Sr3Hf2SnO9 (space group P4/mmm) was studied in DFT (PBE), where its average volume per atom equals 14.1 Å3/atom.

Within BLYP, SnGe7Si4 (space group P3m1) is found to have a heat of formation of 0.09 eV per atom.

Within DFT-LDA, ordered TlCl0.75Br0.25 (space group Pmmm) is found to have a heat of formation of -1.02 eV per atom.

Within LDA (VWN), RuWCrN3 (space group P3m1) is found to have an average DOS within approximately ±0.2 eV of the Fermi level of 0.575 states/eV per atom.

In the lab, Si3N4 (P31c) at ambient pressure shows an optical gap of 5.6 eV (powder, diffuse reflectance edge). Within GFN1-xTB (tight binding), α-Si3N4 (under 6 GPa pressure) is found to have a computed VBM–CBM gap of 4.90 eV.

Within DFT (PBEsol), ordered HgS0.5Se0.5 (space group P-4m2) is found to have an average volume per atom of 26.6 Å3/atom.

Within DFT (PBEsol), CoNiAl2 (space group P2/m) is found to have a frequency of the lowest Γ-point optical mode (negative values denote imaginary frequencies) of 88.22 cm^-1.

Within PBE+D3(BJ), BiSbTe3 (space group R3m) (+0.75% uniaxial strain along [11-20]) (remark: doubtful: the gap is so narrow that the bands may be crossed or inverted) is found to have a computed Eg (direct) of 0.062 eV.

Experiment gives Mn (α, I-43m) an ordered moment of 1.83 μB (for Mn, site II, noncollinear antiferromagnetic state, Freeman-Watson form factor, neutron diffraction). Within DFT-LDA, Mn (space group Im-3m) is found to have an average DOS within approximately ±0.2 eV of the Fermi level of 2.050 states/eV per atom, an average Fermi velocity of 3.213 10⁵ m/s, a degree of spin polarisation around EF of 13.43 % and a largest atomic spin magnetic moment of 0.289 μ_B.

Within PET-MAD-S 1.6 (machine-learned potential), a sheet of MoTe2 is found to have an average in-plane Young's modulus Y2D of 85.01 N/m.

Within DFT (r2SCAN), Sc2LuAlO6 (space group P-6m2) is found to have an average volume per atom of 12.0 Å3/atom.

Within PET-OMat-S (machine-learned potential), WMo3 (space group P4/mmm) is found to have an elastic modulus C44 of 107.0 GPa, a ν_VRH of 0.297, a longitudinal sound velocity vl (polycrystalline) of 5.846 km s⁻¹, a polycrystalline shear wave velocity of 3.139 km s⁻¹ and a Debye characteristic temperature from elastic data of 415.1 K.